Calculated properties

optB88-vdW gives WP (space group P-6m2) an average volume per atom of 14.8 Å³ per atom. Experimentally, WP (Pnma) has a volume of 14.39 Å³/atom (diffraction). GGA-PBEsol predicts that intermetallic NbW (space group Pm-3m, cubic) has an average volume per atom of 16.4 Å³ per atom. LDA predicts that scandium aluminum indium nitride (Sc₈AlInN₁₀) (space group P2/m, monoclinic) has an average volume per atom of 10.8 Å³ per atom. GGA-PBEsol predicts that gallium vanadium carbide (GaVC₂) (space group P3m1, trigonal) (under uniaxial strain of +3% in the [0001] direction) has an average volume per atom of 11.7 Å³ per atom. LDA predicts that neodymium copper oxide (Nd₂CuO₄) (space group I4/mmm, tetragonal) has an average volume per atom of 12.3 Å³ per atom. When it is measured, the volume is 13.53 Å³/atom (diffraction). GGA-PBE gives sodium zinc oxide (Na₂ZnO₂) (space group P2₁/c, monoclinic) an average volume per atom of 13.7 Å³ per atom. PET-OMat-S (machine-learned potential) gives In₄Ga₃N₆As (space group R3m, rhombohedral) an average volume per atom of 15.9 Å³ per atom. LDA gives Ti3Ni2Al4 (space group C222) an average volume per atom of 14.2 Å³ per atom. GGA-PBEsol predicts that Zr2TiPdSi4 (space group Pm) has an average volume per atom of 16.1 Å³ per atom. rigid-ion Morse (force field) predicts that layered perovskite Sr₂TiO₄ (pressurized to 5 GPa) has an average volume per atom of 13.3 Å³ per atom. Measurements on Sr2TiO4 (I4/mmm) at ambient pressure find a volume of 13.58 Å³/atom (diffraction). r²SCAN gives B2 ZrRu (space group Pm-3m) (at 2 GPa) an average volume per atom of 17.2 Å³ per atom. Measurements on ZrRu (Pm-3m) at ambient pressure find a volume of 17.16 Å³/atom (diffraction). PET-OMat-S (machine-learned potential) gives NaLaVO4 (space group I4mm) an average volume per atom of 13.1 Å³ per atom. MACE-MPA-0+D3(BJ) (machine-learned potential) predicts that tungsten sulfide (WS₂) (space group P6₃/mmc, hexagonal) (pressurized to 1 GPa) has an average volume per atom of 17.6 Å³ per atom. In experiments on WS2 (P63/mmc) at ambient pressure, the volume is 17.68 Å³/atom (diffraction). LDA predicts that Y₃C₂Br (space group P-3m1, trigonal) has an average volume per atom of 18.5 Å³ per atom. PET-OMAD-S (machine-learned potential) gives rhombohedral Sb (pressurized to 4 GPa) an average volume per atom of 27.4 Å³ per atom. In experiments on Sb (R-3m) at ambient pressure, the volume is 29.96 Å³/atom (4 K, diffraction). r²SCAN gives Zr₄TiC₂N₃ (space group I4/mmm, tetragonal) an average volume per atom of 12.0 Å³ per atom. r²SCAN predicts that DyTiSi (space group P4/nmm) (remark: doubtful) has an average volume per atom of 20.9 Å³ per atom. GGA-PBE gives ordered PbSe₀.₅Te₀.₅ (space group R-3m, rhombohedral) an average volume per atom of 33.0 Å³ per atom. SevenNet-0 (machine-learned potential) gives In₂GeSiO₇ (space group Cm, monoclinic) (biaxial ε∥ = -1%, (001) plane) an average volume per atom of 12.8 Å³ per atom. PET-OMat-S+D3(BJ) (machine-learned potential) gives Zn₂SiGeP₄ (space group Pc, monoclinic) (biaxial ε∥ = +3.6%, (010) plane) an average volume per atom of 20.2 Å³ per atom. GGA-PBEsol gives strontium zirconium titanium oxide (Sr₂ZrTiO₆) (space group Pmm2, orthorhombic) (remark: doubtful) an average volume per atom of 13.1 Å³ per atom. PET-MAD-S 1.6+D3(BJ) (machine-learned potential) gives trigonal Te (space group P3121) an average volume per atom of 34.8 Å³ per atom. In the lab, Te (P3121) shows a volume of 33.77 Å³/atom (diffraction). r²SCAN predicts that potassium zinc sulfide (K₆ZnS₄) (space group P6₃mc, hexagonal) has an average volume per atom of 28.8 Å³ per atom. MACE-MPA-0 (machine-learned potential) gives hexagonal La₂O₃ (space group P-3m1, trigonal) (biaxial ε∥ = -3%, (11-20) plane) an average volume per atom of 16.0 Å³ per atom. In the lab, unstrained La2O3 (Ia-3) shows a volume of 18.62 Å³/atom (diffraction).